Calculated properties

- Li4ZnBeO4 (space group I-42m): r2SCAN cell volume per atom 8 Å3/atom
- hexagonal YNiSi (space group P-6m2): r2SCAN cell volume per atom 18 Å3/atom
- monoclinic ZnAl2GeSe6 (space group C2): r²SCAN+rVV10 cell volume per atom 24 Å3/atom
- orthorhombic strontium iodide (space group Pbca): r2SCAN cell volume per atom 43 Å3/atom [measured: volume 41.18 Å³/atom (diffraction)]
- tetragonal Mn3GeTe (space group P4/nmm): r²SCAN+rVV10 cell volume per atom 22 Å3/atom
- orthorhombic Ru2CuSn (space group Pma2): r2SCAN cell volume per atom 15 Å3/atom
- orthorhombic TlAgSe (space group Pnma): r2SCAN cell volume per atom 25 Å3/atom [measured: volume 25.11 Å³/atom (diffraction)]
- VFeP (space group Pnma): r2SCAN cell volume per atom 11 Å3/atom
- monoclinic NiHfSe4 (space group P2): r²SCAN+rVV10 cell volume per atom 22 Å3/atom
- orthorhombic MgSnP2 (space group Pca21): r2SCAN cell volume per atom 25 Å3/atom
- orthorhombic Cu2Mn3Te4 (space group Pbcn): r2SCAN cell volume per atom 25 Å3/atom
- orthorhombic YFeSc2O6 (space group Ibca): r²SCAN+U cell volume per atom 12 Å3/atom
- monoclinic AuTaO4 (space group C2/c): r2SCAN cell volume per atom 17 Å3/atom
- triclinic Sr3LaMo3O12 (space group P-1): r²SCAN+U cell volume per atom 13 Å3/atom
- rhombohedral Li4Mn(O2)3 (space group R3c): PBE0 cell volume per atom 10 Å3/atom
- monoclinic NaSmUO5 (space group P21/c): r2SCAN cell volume per atom 15 Å3/atom